Computed values

We ran PBEsol on Al$_{5}$Sn$_{2}$ [No. 12] and found that its volume is 19.8 Å³ per atom.
When ZnGe$_{2}$O$_{5}$ [No. 15] is calculated with GW (G₀W₀@r2SCAN), the calculated smallest direct gap is 4.510 eV.
We ran vdW-DF-C09 on Pd$_{2}$Co$_{3}$In$_{3}$ [No. 189] (lattice parameters set to Pd$_{2}$Au$_{3}$In$_{3}$ values) and found that its net moment is 0.62 μB per atom.
When orthorhombic AgCNS [No. 58] (+1% axial strain in the [001] direction) is calculated with r2SCAN, the lattice constant a is 6.920 Å, the lattice constant b is 11.22 Å, the lattice constant c is 4.148 Å, the density is 3.422 g/cm³, the mean distance to the nearest neighbour is 1.542 Å and the shortest distance from C to its first shell of neighbours is 1.172 Å. Measurements on AgCNS (Pnnm) find a = 7.043, b = 11.219, c = 4.083 Å (diffraction, on the paper's own axes). Measurements on unstrained AgCNS (C2/c) find a density of 3.746 g/cm³.
When copper disulfide (CuS$_{2}$) [No. 166] is calculated with LDA, the volume is 15.0 Å³ per atom. Experimentally, CuS2 (P21) has a volume of 15.50 Å³/atom (293 K, diffraction).
When calcium peroxide (CaO$_{2}$) [No. 205] is calculated with r2SCAN (remark: doubtful), the mean electron mass is 3.20 electron masses.
When LiAg$_{2}$VS$_{3}$Se [No. 8] is calculated with vdW-DF3-opt2, the volume is 25.8 Å³ per atom.
We ran LDA on Pt$_{3}$PdSe$_{8}$ [No. 166] and found that its density of states within about 0.4 eV of the Fermi level is 0.196 states/eV per atom.
When Sn$_{3}$Se$_{2}$Te [No. 36] is calculated with SCAN (remark: doubtful: it includes the strain energy of another functional's geometry), the energy of formation is -0.23 eV per atom.
We ran AM05 on HfNbMo$_{2}$N$_{4}$ [No. 164] (P$\bar{3}$m1 configuration, 33% heteroatomic pairs) and found that its density of states within about 0.4 eV of the Fermi level is 0.486 states/eV per atom.
We ran r2SCAN on Cu$_{4}$Fe$_{3}$Ni [No. 115] and found that its density of states within about 0.2 eV of the Fermi level is 0.528 states/eV per atom, its spin polarisation near the Fermi level is -54.27 % and its largest spin moment on one atom is 2.945 μB.
We ran r2SCAN on MgLa$_{2}$O$_{4}$ [No. 64] and found that its calculated band gap is 3.63 eV.
We ran PBEsol on beta-MoNi$_{4}$ (-1.5% axial strain in the [110] direction) and found that its volume is 11.2 Å³ per atom. In experiments on unstrained MoNi4 (I4/m), the volume is 11.66 Å³/atom (diffraction).
We ran r2SCAN on ordered Ga$_{0.125}$Al$_{0.875}$P$_{0.25}$As$_{0.75}$ [No. 6] (-1% (100) biaxial strain) and found that its hole mass (harmonic mean over directions) is 0.287 m_e, its energy relative to the unstrained cell is 2.104 meV/atom and its mean in-plane stress, positive in tension is -1.508 GPa.
We ran PBEsol on Rh2Ga2Ge [P-3m1] and found that its volume is 15.5 Å³ per atom.
We ran HSE06 on Ir3PtPd3Al [C2/c] (on the lattice of Ni3PtPd3Al) and found that its calculated band gap is 0.00 eV.
We ran vdW-DF-C09 on BaIr$_{2}$Ga$_{5}$ [No. 71] (+4.5% shear, axes [001] and [100]) and found that its density of states within about 0.2 eV of the Fermi level is 0.420 states/eV per atom.
We ran HSE06 on PbCd$_{6}$Te$_{7}$ [No. 160] and found that its calculated smallest direct gap is 1.621 eV.
When Ag2IrI6 [No. 148] is calculated with BEEF-vdW, the calculated band gap is 0.00 eV.
We ran r2SCAN+D4 on tetraphosphorus nonasulfide (P$_{4}$S$_{9}$) [No. 14] (-1% axial strain in the [100] direction) and found that its volume is 25.1 Å³ per atom. In the lab, unstrained P4S9 (P21/c) shows a volume of 25.03 Å³/atom (diffraction).
When Ti$_{8}$Ge [No. 139] (uniaxially strained by +2% along [110], zero transverse strain) is calculated with GFN1-xTB (tight binding), the energy relative to the unstrained cell is 4.782 meV/atom and the uniaxial stress, positive in tension is 3.816 GPa.
When Cr2GaC MAX phase [P63/mmc] is calculated with MS1, the energy of formation is 0.05 eV per atom.
When Hg3Cd5S7Se [P3m1] is calculated with Stillinger-Weber (force field) (remark: without LO-TO splitting), the top optical phonon is 378 cm⁻¹.
When Ba$_{2}$AsVN$_{4}$ [No. 99] is calculated with r2SCAN, the volume is 15.9 Å³ per atom.